DFT results

A sheet of GeSb2Se4 was studied in SevenNet-0 (machine-learned potential) (remark: without LO-TO splitting), where its ω_max(Γ) equals 192 cm-1. vacancy-ordered double perovskite Rb2SnBr6 in Fm-3m (at 2 GPa) was studied in PBEsol (remark: without LO-TO splitting), where its ω_max(Γ) equals 224 cm-1. Within PBE, Ti3SiGe4 in P-43m, #215 (remark: without LO-TO splitting) is found to have an ω_max(Γ) of 291 cm-1. BiInSe2Te in R3m was studied in PET-OMAD-S+D3(BJ) (machine-learned potential) (remark: without LO-TO splitting), where its ω_max(Γ) equals 208 cm-1. Within PBEsol, Li3N in P6/mmm (+1% biaxial strain in the (0001) plane) (remark: without LO-TO splitting) is found to have an ω_max(Γ) of 692 cm-1. Within LDA, a nanosheet of PbO (remark: doubtful: the cell isn't fully relaxed; without LO-TO splitting) is found to have an ω_max(Γ) of 501 cm-1. Within GFN1-xTB (tight binding), ordered Ge0.625Si0.375 in P3m1, #156 (remark: without LO-TO splitting) is found to have an ω_max(Γ) of 427 cm-1. Within PET-OMat-S (machine-learned potential), ordered Hg0.5Zn0.5S in P3m1, #156 (remark: without LO-TO splitting) is found to have an ω_max(Γ) of 308 cm-1. HgPbS2 in R-3m, #166 was studied in PET-MAD-S 1.6 (machine-learned potential) (remark: without LO-TO splitting), where its ω_max(Γ) equals 238 cm-1. Experimentally, unstrained GeO2 (rutile-type, P42/mnm) has a highest zone-centre phonon of 873 cm⁻¹ (300 K, micro-Raman spectroscopy). Within PBE, rutile GeO2 (under biaxial strain of +2% in the (001) plane, other dimensions fixed) (remark: without LO-TO splitting) is found to have an ω_max(Γ) of 743 cm-1. Experimentally, GaAs (F-43m) has a highest zone-centre phonon of 268.2 cm⁻¹ (far-infrared ellipsometry). cubic GaAs was studied in SevenNet-0 (machine-learned potential) (remark: without LO-TO splitting), where its ω_max(Γ) equals 217 cm-1. ordered TiSi0.5Ge0.5 in Pmmm, #47 was studied in PET-OMat-S (machine-learned potential) (remark: without LO-TO splitting), where its ω_max(Γ) equals 355 cm-1. LaScO3 in P3m1 was studied in PBEsol (remark: without LO-TO splitting), where its ω_max(Γ) equals 576 cm-1. Within MACE-MPA-0 (machine-learned potential), Pb2AlNbO6 in Pmm2 (remark: without LO-TO splitting) is found to have an ω_max(Γ) of 651 cm-1. Experimentally, SiO2 (P42/mnm) has a highest zone-centre phonon of 966.2 cm⁻¹ (Raman). β-cristobalite SiO2 in I-42d, #122 was studied in MACE-MPA-0+D3(BJ) (machine-learned potential) (remark: without LO-TO splitting), where its ω_max(Γ) equals 1072 cm-1. GaCuPt in F-43m, #216 (fixed PtCuNi cell) was studied in MACE-MPA-0 (machine-learned potential) (remark: without LO-TO splitting), where its ω_max(Γ) equals 245 cm-1.